Calculated properties

GGA-PBE run on FeCo (space group R-3m, #166) finished: volume = 11.3 Å³ per atom [experiment: FeCo (Pm-3m): volume 11.66 Å³/atom (diffraction)]
GGA-PBEsol run on MoWN2 (space group P63/mmc, #194), neutral interstitial O atom, simulation box of 32 atoms finished: density of states within about 0.4 eV of the Fermi level = 0.341 states/eV per atom
MACE-MPA-0 (machine-learned potential) run on RuIrCo (space group P3m1) finished: lowest optical phonon at the zone centre (negative if imaginary) = 99.31 cm⁻¹
GGA-PBE run on Ti2Ga, (10-10) film, about 8 Å thick finished: density of states within about 0.2 eV of the Fermi level = 1.591 states/eV per atom
r²SCAN run on (11-20)-oriented NbTiC2 surface (space group R-3m, #166), d_slab = 4.6 Å finished: density of states within about 0.2 eV of the Fermi level = 0.477 states/eV per atom
RPBE run on HfSSe (space group P3m1, #156), freestanding sheet, 4L (remark: doubtful) finished: ionization potential = 5.60 eV
GGA-PBEsol run on β-Si3N4 (space group P63/m), neutral N vacancy (site 2 of 2), 28-atom cell finished: net spin moment of the cell = 0.999 μB, largest spin moment on one atom = 0.101 μB
r²SCAN run on L11 CuNi, neutral Cu vacancy, simulation box of 32 atoms finished: density of states within about 0.4 eV of the Fermi level = 1.170 states/eV per atom
DFT-LDA run on (100)-oriented BiNa3O4 surface (space group I-42m, #121), d_slab = 5.2 Å finished: calculated band gap = 1.68 eV [experiment: bulk BiNa3O4 (monoclinic, P2/c): band gap 2.61 eV (powder)]
HSE06@PBE run on (110)-oriented thortveitite-type cadmium diarsenate surface, d_slab = 10.9 Å finished: calculated smallest direct gap = 3.931 eV
PBE+D3(BJ) run on PtSnS2Se2 (space group Pm, #6), freestanding sheet, 2L finished: cleavage energy = 0.48 J/m²
r²SCAN run on HfSnO3, freestanding sheet finished: electron affinity = 1.86 eV
GGA-PBEsol run on Co2ZrSi2 (space group I4/mmm) finished: density of states within about 0.4 eV of the Fermi level = 0.570 states/eV per atom
r²SCAN run on Fe2As (diiron arsenide) (space group P4/nmm, #129), Mn on the Fe site (12-fold site), substitution level 1/16 finished: lattice constant a = 3.768 Å, lattice constant c = 5.891 Å, mean distance from the doped site to its 12 nearest neighbours = 2.593 Å, change in volume per atom = -0.365 %
PBE+D3(BJ) run on Sb2Te3 (space group C2/m) (remark: doubtful) finished: lattice constant c = 10.44 Å
HSE run on Ti2ZrHfS8 (space group P1, #1) finished: calculated band gap = 1.36 eV
HSE06@PBE run on CsICl2 (space group R-3m) finished: calculated band gap = 3.17 eV
GGA-PBEsol run on LaSn2 (space group Cmmm), (100) surface, 6.8 Å film finished: density of states within about 0.2 eV of the Fermi level = 0.937 states/eV per atom
GGA-PBE run on (10-10)-oriented hexagonal ferrous telluride surface, d_slab = 14.3 Å finished: density of states within about 0.2 eV of the Fermi level = 1.073 states/eV per atom, spin polarisation near the Fermi level = -34.71 %, largest spin moment on one atom = 2.385 μB
GGA-PBEsol run on (010)-oriented Li2SbNbO6 surface (space group Amm2, #38), d_slab = 6.6 Å finished: electron affinity = 5.54 eV
GGA-PBE run on Fe2CoNiB4 (space group Pm) finished: density of states within about 0.4 eV of the Fermi level = 0.555 states/eV per atom, spin polarisation near the Fermi level = -40.92 %, largest spin moment on one atom = 0.747 μB
GGA-PBEsol run on Co2Mn (space group P-3m1, #164) finished: formation energy = 0.08 eV per atom
SevenNet-l3i5 (machine-learned potential) run on zinc-blende boron antimonide finished: volume = 18.4 Å³ per atom
PET-MAD-S 1.6 (machine-learned potential) run on α-plumbous fluoride (space group Pnma, #62) finished: formation energy = -2.59 eV per atom [experiment: formation enthalpy -664 kJ/mol, or -2.294 eV/atom (orthorhombic)]
PBE+D3(BJ) run on Mg3FCl5 (space group P3m1), neutral Cl interstitial, 36-atom cell finished: net spin moment of the cell = 1 μB, largest spin moment on one atom = 0.411 μB
DFT-LDA run on Sn3GeO8 (space group Pmmm, #47), P on the O site (site 4 of 4), substitution level 1/16 finished: net spin moment of the cell = 0.910 μB, largest spin moment on one atom = 0.242 μB
SevenNet-0 (machine-learned potential) run on Zn6CdMgO8 (space group Cm, #8), N on the O site (site 2 of 6), substitution level 1/16 finished: substitution energy = 4.26 eV
HSE06@PBE run on Bi2Te2Se (space group R3m, #160), freestanding sheet, 1-layer finished: calculated band gap = 1.59 eV [experiment: bulk Bi2Te2Se (kawazulite, rhombohedral tetradymite-type, R-3m): band gap 0.3 eV (single crystal, 295 K, infrared reflectance with Kramers-Kronig analysis)]
PBE+D3 run on AlZn (space group R-3m, #166) finished: calculated band gap = 0.00 eV
revPBE run on AgK2As (space group Cmcm, #63) finished: bulk modulus = 19 GPa
PET-OMat-S (machine-learned potential) run on Al2Ga3PSb4 (space group Cm, #8) finished: transverse speed of sound in a polycrystal = 2.568 km/s, elastic Debye temperature = 279.2 K
r²SCAN run on (110)-oriented thortveitite-type magnesium diarsenate surface (space group C2/m, #12), d_slab = 15.3 Å finished: mean distance to the nearest neighbour = 1.749 Å, distance between the film's outermost nuclei = 14.59 Å, shortest distance between two atoms = 1.674 Å